[hybrid DFT (HSE06)] CuCdSn2O6 [R3]: calculated E_gap = 0.00 eV
[LAK] InScO₃ [C2/m, #12]: calculated E_gap = 3.79 eV
[DFT (PBEsol)] Zn₂GeO₄ [I-42d, #122], (110) surface plane, 7.6 Å film: specific surface energy = 0.92 J m⁻²
[PET-OMat-S+D3(BJ) (machine-learned potential)] TeSe11 [C2]: bulk modulus K = 26 GPa
[PBE+D4] zinc blende GaP [F-43m, #216], (110) surface plane, 11.5 Å film: VBM depth below vacuum = 5.30 eV [experiment: ionisation energy = 5.95 eV ((110) face)]
[DFT (PBE)] CuAu-ordered Al₀.₅Ga₀.₅As, neutral Al-on-Ga antisite defect, 32-atom cell: mean outward displacement of first-shell atoms from the defect site = -0.008 Å, maximum atomic displacement in the host lattice = 0.008 Å
[DFT (PBEsol)] LaYTa₂O₈ [C2, #5], neutral vacant Ta site (site 2 of 2), 24-atom cell, from the pure elements: ΔEf = 13.07 eV
[DFT (PBEsol)] YCu₂Ge₂ [I4/mmm, #139]: cell parameter a = 4.009 Å, lattice constant c = 10.21 Å, mass density = 7.311 g/cm3, ⟨dNN⟩ = 2.542 Å, minimum distance between any two atoms = 2.406 Å [experiment: a = 4.035, c = 10.303 Å (CeAl2Ga2 type)]
[DFT (LDA)] NbVO₄ [F222, #22]: mean density of states in a window of roughly ±0.4 eV centred on EF = 0.558 states/eV per atom, spin polarisation in the vicinity of the Fermi level = 78.60 %, largest on-site spin moment = 1.532 Bohr magnetons
[DFT (LDA)] TiW [Cmmm, #65]: calculated E_gap = 0.00 eV
[DFT (LDA)] cotunnite (PbCl₂) [Pnma, #62], (010) surface plane, 6.7 Å film (remark: doubtful: it includes the strain energy of another functional's geometry): specific surface energy = 0.29 J m⁻²
[PBE+D3(BJ)] HfCl₄ [P2/c, #13]: calculated E_gap = 3.96 eV
[AM05] orthorhombic PtSi [Pnma, #62], (010) surface plane, 9.1 Å film (remark: doubtful: it includes the strain energy of another functional's geometry): specific surface energy = 1.61 J m⁻²
[DFT (PBEsol)] Ti₂CN [R-3m, #166], (11-20) surface plane, 9.0 Å film: electron work function = 3.70 eV
[DFT (PBE)] CuPt-ordered In₀.₅Ga₀.₅Sb, (11-20) surface plane, 9.1 Å film: VBM depth below vacuum = 4.58 eV
[DFT (PBEsol)] Cd₂SnS₂Se [I4mm, #107], Al dopant on a Sn site, 1 in 5: cell parameter a = 3.915 Å, lattice constant c = 16.80 Å, mean distance between the dopant and its 6 nearest neighbours = 2.505 Å, per-atom volume change ΔV/V0 = -1.589 %
[HSE06@PBE] HfS₃ [P2₁/m, #11], 2D sheet, 2 layers: electron affinity χ = 4.43 eV
[SevenNet-l3i5 (machine-learned potential)] ordered Mg₀.₅Cd₀.₂₅Zn₀.₂₅O [P3m1, #156]: lowest zone-centre optic mode frequency (negative when imaginary) = 57.52 cm^-1
[DFT (PBE)] NaPd₃ [I4/mmm, #139], (100) surface plane, 7.9 Å film (remark: doubtful): mean density of states in a window of roughly ±0.2 eV centred on EF = 0.884 states/eV per atom
[MACE-MPA-0 (machine-learned potential)] Fe4AsP [P4mm] (remark: not the ground state): stiffness matrix element C44 = 20.14 GPa, νH = 0.384
[PBE+D3(BJ)] alpha-TiCl₃, 2D sheet, 1 layer: energy of cleavage = 0.24 J m⁻²
[optB88-vdW] TaSnSe₄ [P-3m1, #164], As dopant on a Se site (next to 3 Sn), 1 in 16 (remark: doubtful: it includes the strain energy of another functional's geometry): substitution energy = 1.27 eV
[DFT (PBE)] W₂Ag [Fmmm, #69]: mean atomic volume = 16.6 Å3/atom
[DFT (r2SCAN)] M-YTaO₄ [C2/c, #15]: calculated width of the largest electronic gap close to EF = 4.654 eV, calculated ε(lowest unoccupied) − ε(highest occupied) = 4.654 eV [experiment: band gap = 5.0 eV (transmittance)]
[SevenNet-l3i5 (machine-learned potential)] GaAlBAs₃ [P3m1, #156], neutral vacant Ga site, 24-atom cell, from the pure elements: ΔEf = 1.71 eV
[r2SCAN+rVV10] La₂Ti₂SiO₉ [C2/m, #12], neutral vacant La site (7-fold site), 28-atom cell: cell spin magnetic moment = 3 Bohr magnetons, largest on-site spin moment = 0.676 Bohr magnetons
[SevenNet-0 (machine-learned potential)] Cs₂LiAgCl₄ [P4mm, #99]: maximum zone-centre phonon frequency ω_max of the modelled cell = 341.5 cm^-1
[HSE06@PBE] Na₅InSe₄ [P2₁/m, #11]: calculated E_gap = 2.29 eV
[PBEsol+D3(BJ)] In [P63/mmc], (0001) surface, 13.8 Å film: electron work function = 3.95 eV [experiment: In (tetragonal, In type, I4/mmm): work function = 4.08 eV]
[rev-vdW-DF2] GeSb₂Se₂Te₂ [R3m, #160], Al dopant on a Ge site, 1 in 4: cell parameter a = 4.159 Å, lattice constant c = 39.63 Å, mean distance between the dopant and its 6 nearest neighbours = 2.854 Å, per-atom volume change ΔV/V0 = -0.781 %
[MACE-MPA-0 (machine-learned potential)] GaBP2 [R3m]: VRH shear modulus G = 46.06 GPa, modulus of elasticity (Hill average) = 119.0 GPa, stiffness matrix element C11 = 143.5 GPa, stiffness matrix element C12 = 54.46 GPa, stiffness matrix element C13 = 63.96 GPa, stiffness matrix element C33 = 228.5 GPa
[DFT (PBE)] CsCl-type ZrRu: cell parameter a = 3.270 Å [experiment: a = 3.25 Å (CsCl type)]